TbCoO3 (Pnma): calculated and measured properties

Volume
- calculated, r2SCAN+rVV10: 10.18 Å³/atom
- calculated, PBE+U: 10.55 Å³/atom
- calculated, DFT (PBE): 10.57 Å³/atom
- calculated, PET-OMat-S (machine-learned potential): 10.58 Å³/atom
- calculated, r2SCAN+U: 10.3 Å³/atom
- calculated, DFT (PBEsol): 10.16 Å³/atom
- calculated, DFT (r2SCAN): 10.27 Å³/atom
- calculated, r2SCANh: 10.18 Å³/atom
- expt.: 10.42 Å³/atom (diffraction)